crystal & space group & system & measured & functional & remark & result \\
\hline
Ta$_{2}$Sr$_{3}$O$_{8}$ & R$\bar{3}$m & uniaxial [1$\bar{1}$00] strain of -2% & - & r2SCAN & doubtful: the cells may differ in a second way, such as a distortion that only some of them made, so their differences needn't come from the stated change & calculated smallest direct gap 4.872 eV \\
Al$_{4}$AgLi$_{3}$O$_{8}$ & R$\bar{3}$m & - & - & DD-RSH-CAM & - & calculated smallest direct gap 7.425 eV \\
SnZnSCl$_{2}$ & Cmcm & [001] axis strained by +1.6%, remaining dimensions unchanged & - & HSE06 & - & calculated smallest direct gap 3.398 eV \\
Kr (krypton) & Im$\bar{3}$m & - & Kr (solid, Fm-3m): band gap = 11.62 eV (4.2 K, exciton absorption series limit) & SCAN0 & - & calculated smallest direct gap 9.779 eV \\
WTeO6 & P6/mmm & +1.2% biaxial strain in the (11-20) plane & - & r2SCAN & - & calculated smallest direct gap 0.466 eV \\
ordered Mg$_{0.25}$Zn$_{0.75}$S$_{0.25}$Se$_{0.75}$ & P3m1 & - & - & M06-SX & - & calculated smallest direct gap 2.906 eV \\
ordered Cd$_{0.25}$Zn$_{0.75}$O & P$\bar{4}$m2 & - & Cd0.25Zn0.75O (alloy, P63mc): band gap = 2.46 eV (film, near-band-edge luminescence) & HSE06 & - & calculated smallest direct gap 1.812 eV; median energy of the optical transitions 9.290 eV \\
SrBi2O6 & P-31m & - & - & PBEsol+D3(BJ) & - & calculated smallest direct gap 1.546 eV \\
Na2ScInCl6 & R3 & +1.5% uniaxial strain along [1-100] & - & HSE06 & - & calculated smallest direct gap 3.684 eV \\
C$_{14}$H$_{16}$Cl$_{2}$N$_{2}$O$_{6}$ & P$\bar{1}$ & under 8 GPa pressure & - & B1WC & - & calculated smallest direct gap 2.395 eV \\
InRbP & C2/m & - & - & HSE06 & - & calculated smallest direct gap 1.469 eV \\
YAl6BN8 & P3m1 & - & - & DD-r2SCANH & - & calculated smallest direct gap 4.554 eV \\
ordered In$_{0.6}$Ga$_{0.4}$N & I$\bar{4}$m2 & - & - & PBEsol & doubtful: the gap is so narrow that the bands may be crossed or inverted & calculated smallest direct gap 0.091 eV \\
ordered GeSe$_{0.75}$Te$_{0.25}$ & Pm & uniaxial [010] strain of +0.8% & - & rev-vdW-DF2 & - & calculated smallest direct gap 0.535 eV \\
ordered In$_{0.625}$Ga$_{0.375}$Se$_{0.875}$S$_{0.125}$ & P3m1 & - & - & r2SCAN-L & - & calculated smallest direct gap 0.807 eV \\
2H-CuYO$_{2}$ & P6$_{3}$/mmc & - & - & evGW0@r2SCAN & - & calculated smallest direct gap 3.907 eV \\